GeSnSTe in P4/mmm, external pressure of 6 GPa
functional: LDA
volume: 23.0 Å^3/atom

DyAgCu4 in F-43m, +2% biaxial strain in the (111) plane
functional: PET-OMat-S (machine-learned potential)
volume: 15.4 Å^3/atom

PtAl2 in I4/mmm
functional: r2SCAN
volume: 15.0 Å^3/atom
lab value: PtAl2 (Fm-3m): volume = 17.20 Å³/atom (diffraction)

MgGeO3 in R3
functional: rigid-ion Morse (force field)
volume: 9.7 Å^3/atom
lab value: MgGeO3 (C2/c): volume = 10.88 Å³/atom (293 K, diffraction)

Fr4NaAg3S4 in C2/m, external pressure of 4 GPa
functional: PET-MAD-S 1.6 (machine-learned potential)
volume: 29.8 Å^3/atom

C8H4As2 in P2_1/c, external pressure of 4.5 GPa
functional: rVV10
volume: 11.5 Å^3/atom

MgZnO2 in C2/m, -3% biaxial strain in the (001) plane
functional: r2SCAN
volume: 9.1 Å^3/atom

CuCNS in P6_3mc
functional: r2SCAN
volume: 16.9 Å^3/atom
lab value: CuCNS (Pbca): volume = 16.53 Å³/atom (diffraction)